Computed values

PET-OMAD-S (machine-learned potential) gives CdVPd2 intermetallic (P4/mmm, tetragonal) a min. optical phonon freq. at Γ (imag. as negative) of 99.22 1/cm.
r2SCAN gives the cobalt gallium germanide Co2GaGe2 (P-3m1, trigonal) an electronic density of states near the Fermi level (within about 0.2 eV) of 0.326 states/eV per atom.
r2SCAN predicts that the potassium silver zirconium selenide K2Ag2ZrSe4 (C2/m, monoclinic) has an avg. NN distance at the Ag site (6 neighbors) of 2.741 angstrom.
optPBE-vdW gives BaPtAl3 (I4mm) (remark: without LO-TO splitting) a highest Γ-point phonon frequency of 265 1/cm.
optB86b-vdW predicts that the cesium iridium selenide CsIrSe2 (P-3m1, trigonal) (remark: without LO-TO splitting) has a highest Γ-point phonon frequency of 208 1/cm.
LDA gives brownmillerite Sr2In2O5 (Ima2, orthorhombic) (uniaxial [100] strain of -0.8%) a calculated min. direct gap of 0.957 eV.
PBEsol gives Hf2RuZn intermetallic (Fm-3m, cubic) a calculated band gap E_g of 0.00 eV.
HSE06 gives mercury telluride (HgTe) (P6_3/mmc, hexagonal) a calculated band gap E_g of 0.00 eV. Measurements on HgTe (F-43m) find a band gap of 0 eV (a semimetal, at an unstated temperature).
r2SCAN predicts that YBiOS2 (Ima2, orthorhombic) has a volume per atom of 20.7 A^3/atom.
r2SCAN predicts that RhPdCuAl intermetallic (F-43m, cubic) ((111)-plane biaxial strain: +3%) has a cell length a of 6.040 angstrom, a density of 9.054 g/cm3, a ⟨d_NN⟩ of 2.524 angstrom, a shortest Cu–neighbor distance in the first coordination shell of 2.543 angstrom, a longest Cu bond length in the first coordination shell of 2.639 angstrom and a strain component in the direction normal to (111) of -1.861 %.
PBE0 predicts that Al3B2As5 (Imm2, orthorhombic) ((100)-plane biaxial strain: -3%) has a calculated band gap E_g of 1.92 eV.
PBEsol+D3(BJ) gives GaAl6As7 (R3m) a ΔH_f of -0.35 eV/atom.
WC predicts that Sr3Ca5N4Se (Cm, monoclinic) (remark: doubtful: it includes the strain energy of another functional's geometry) has a ΔH_f of -1.14 eV/atom.
r2SCAN gives CsRbThBaS4 (P2/m, monoclinic) (keeping the CsRbThPbS4 lattice) (remark: without LO-TO splitting) a highest Γ-point phonon frequency of 292 1/cm.
PBEsol gives MgCuAl intermetallic (Cmcm, orthorhombic) a K_0 of 78 GPa.
PBEsol gives Sc3SiSe2 (Immm) (remark: doubtful: it relaxed to a cell whose proportions differ from the given one's by over 8%) an electronic density of states near the Fermi level (within about 0.4 eV) of 0.353 states/eV per atom.
WC gives indium antimonide-I ((001)-plane biaxial strain: +1%) a strain energy of 0.821 meV/atom and a direction-averaged in-plane stress σ_ip (positive for tension) of 0.549 GPa.
mBEEF gives Co2NiAl intermetallic (P4/mmm, tetragonal) (-3% [110] uniaxial strain, lateral dimensions fixed) an electronic density of states near the Fermi level (within about 0.2 eV) of 0.486 states/eV per atom, an average electron speed at the Fermi level of 3.080 10⁵ m/s, a spin polarisation of the electronic states near the Fermi level of -55.67 %, a maximum site-projected spin moment of 1.578 Bohr magnetons, a strain energy of 14.02 meV/atom and a uniaxial stress σ (positive in tension) of -13.87 GPa.
PET-OMat-S (machine-learned potential) gives K2Mg3GeP4 (C222, orthorhombic) a shear modulus (VRH average) of 11.50 GPa, a Young's modulus (Voigt–Reuss–Hill average) of 29.86 GPa, a VRH Poisson's ratio of 0.298, an isotropic aggregate V_P of 4.185 km/s, a polycrystalline transverse sound velocity of 2.243 km/s and a Θ_D (elastic) of 254.2 K.
r2SCAN gives Y2Mn2CSi2 (C2/m) (at 1.5 GPa) a magnetization M of 0.48 μB per atom.
LDA gives ordered Ta0.5Nb0.5P (Pmm2, orthorhombic) a ΔH_f of -1.06 eV/atom.
r²SCAN+rVV10 gives YTa2Ni2 intermetallic (I4/mmm, tetragonal) a volume per atom of 17.8 A^3/atom.
r2SCAN predicts that LiLuSTe (P3m1) (remark: without LO-TO splitting) has a highest Γ-point phonon frequency of 384 1/cm.
SCAN+rVV10 gives WZ indium phosphide a calculated min. direct gap of 1.087 eV. Experimentally, InP (P63mc) has a band gap of 1.42 eV (nanostructure, 300 K, photoluminescence).
HSE06 gives ordered Zn0.25Cd0.75Se (Amm2, orthorhombic) a volume per atom of 28.9 A^3/atom.
r²SCAN+D3(BJ) predicts that CuAl2Se3I (Cm, monoclinic) (remark: doubtful: it includes the strain energy of another functional's geometry) has a ΔH_f of -0.83 eV/atom.
r2SCAN gives Ba2Zn2GePb (Amm2, orthorhombic) a b-axis lattice constant of 4.607 angstrom, a cell length c of 7.994 angstrom, a density of 6.240 g/cm3, a ⟨d_NN⟩ of 2.959 angstrom and a mean separation ⟨d⟩ between germanium and its 3 closest neighbors of 2.662 angstrom.
PBEsol predicts that the niobium iridium silicide NbIrSi2 (Pmc2_1, orthorhombic) has a ΔH_f of -0.47 eV/atom.
LDA (VWN) predicts that the lutetium nickel germanide LuNi4Ge (F-43m, cubic) has an electronic density of states near the Fermi level (within about 0.2 eV) of 0.842 states/eV per atom.
r2SCAN gives Ca3PBr3 (Pm-3m) (-1% uniaxial strain along [001]) a static dielectric constant of 10.1.
MACE-MPA-0 (machine-learned potential) gives LuCo2BGe (I4mm, tetragonal) a ΔH_f of -0.51 eV/atom.
PBEsol predicts that HfRhIrSn intermetallic (F-43m, cubic) has a density of 14.67 g/cm3, a ⟨d_NN⟩ of 2.792 angstrom, a cell length a of 6.449 angstrom and an avg. NN distance at the Ir site (8 neighbors) of 2.792 angstrom.